First-principles data

Hf$_3$AlN$_2$ (P6$_3$/mmc), Zn$_{\mathrm{Al}}$ center, 1 of 8 replaced by r²SCAN => unit-cell parameter a 3.174 angstrom, unit cell dimension c 19.59 angstrom, mean distance between the dopant and its 12 nearest neighbours 3.039 angstrom, lattice volume change on a per-atom basis 0.014 %
MgRuO$_4$, (001)-oriented film, thickness ≈ 8 Å, indexed as {101} in the underlying tetragonal cell by GGA-PBEsol => unit-cell parameter a 4.518 angstrom, lattice constant b 5.599 angstrom, average nearest-neighbour interatomic distance 1.858 angstrom, thickness between the outermost atoms 6.722 angstrom
In3Ga4AsSb6 (P1) by r²SCAN => unit-cell parameter a 4.418 angstrom, lattice constant b 7.642 angstrom, unit cell dimension c 13.28 angstrom
YRu$_2$GeP (I4mm), Cu$_{\mathrm{Ru}}$ center, 1 of 10 replaced by r²SCAN => unit-cell parameter a 4.082 angstrom, unit cell dimension c 9.892 angstrom, mean distance between the dopant and its 4 nearest neighbours 2.440 angstrom, lattice volume change on a per-atom basis -0.431 %
MoCo$_2$Al (Fm-3m) by r²SCAN => unit-cell parameter a 5.861 angstrom, crystallographic density D$_x$ 7.945 g/cm^3, average nearest-neighbour interatomic distance 2.538 angstrom, shortest interatomic distance 2.538 angstrom
Y$_2$Rh$_3$Sn$_5$ (Cmc2$_1$) by r²SCAN => unit-cell parameter a 4.411 angstrom, lattice constant b 26.35 angstrom, unit cell dimension c 7.233 angstrom; vs measured: a = 4.387, b = 26.212, c = 7.155 Å (diffraction, on the paper's own axes)
akimotoite (magnesium metasilicate) (R-3), Cu$_{\mathrm{Si}}$ center, 1 of 8 replaced by r²SCAN => unit-cell parameter a 4.762 angstrom, unit cell dimension c 13.57 angstrom, mean distance between the dopant and its 6 nearest neighbours 1.919 angstrom, lattice volume change on a per-atom basis 1.409 %
Ru$_5$Ni$_3$ (P3m1) by GGA-PBEsol => unit-cell parameter a 2.652 angstrom, unit cell dimension c 16.32 angstrom, crystallographic density D$_x$ 11.39 g/cm^3, average nearest-neighbour interatomic distance 2.530 angstrom, shortest interatomic distance 2.454 angstrom
Ga$_2$Al$_2$P$_3$As (Pm) by r²SCAN => unit-cell parameter a 6.759 angstrom, lattice constant b 3.901 angstrom, unit cell dimension c 6.760 angstrom
LaYTl2S4 (P2/m), Se substituting for S (next to 2 La, 3 Tl and 1 Y), 1 in 16 by r²SCAN => unit-cell parameter a 7.208 angstrom, lattice constant b 4.155 angstrom, unit cell dimension c 7.856 angstrom, mean distance between the dopant and its 6 nearest neighbours 3.095 angstrom, lattice volume change on a per-atom basis 0.679 %
Ga$_3$Al$_3$N$_2$P$_4$ (Pm), Pb$_{\mathrm{Ga}}$ center (next to 3 N), 1 of 6 replaced by r²SCAN => unit-cell parameter a 6.318 angstrom, lattice constant b 3.696 angstrom, unit cell dimension c 8.971 angstrom, mean distance between the dopant and its 3 nearest neighbours 2.402 angstrom, lattice volume change on a per-atom basis 4.626 %
La$_2$CuSn$_6$ (Amm2) by r²SCAN => unit-cell parameter a 4.540 angstrom, lattice constant b 4.503 angstrom, unit cell dimension c 23.82 angstrom, crystallographic density D$_x$ 7.184 g/cm^3, average nearest-neighbour interatomic distance 2.847 angstrom, shortest interatomic distance 2.515 angstrom
WMoS$_2$Te$_2$ (R3m), N$_{\mathrm{S}}$ center (next to 3 Mo), 1 of 8 replaced by r²SCAN+rVV10 => unit-cell parameter a 3.340 angstrom, unit cell dimension c 40.10 angstrom, mean distance between the dopant and its 3 nearest neighbours 1.986 angstrom, lattice volume change on a per-atom basis -0.973 %
lithium niobite (LiNbO$_2$), Cu$_{\mathrm{Nb}}$ center, 1 of 8 replaced by r²SCAN => unit-cell parameter a 2.906 angstrom, unit cell dimension c 10.35 angstrom, mean distance between the dopant and its 6 nearest neighbours 2.180 angstrom, lattice volume change on a per-atom basis -0.297 %
SrNb$_5$O$_8$ (P4/m), Zr$_{\mathrm{Nb}}$ center (4-fold site), 1 of 10 replaced by r²SCAN => unit-cell parameter a 6.583 angstrom, unit cell dimension c 4.115 angstrom, mean distance between the dopant and its 4 nearest neighbours 2.171 angstrom, lattice volume change on a per-atom basis 0.780 %
ScGeSb$_3$Te$_7$ (P3m1), Bi$_{\mathrm{Te}}$ center (site 6 of 7), 1 of 28 replaced by r²SCAN+rVV10 => unit-cell parameter a 4.226 angstrom, unit cell dimension c 24.00 angstrom, mean distance between the dopant and its 6 nearest neighbours 3.135 angstrom, lattice volume change on a per-atom basis -0.837 %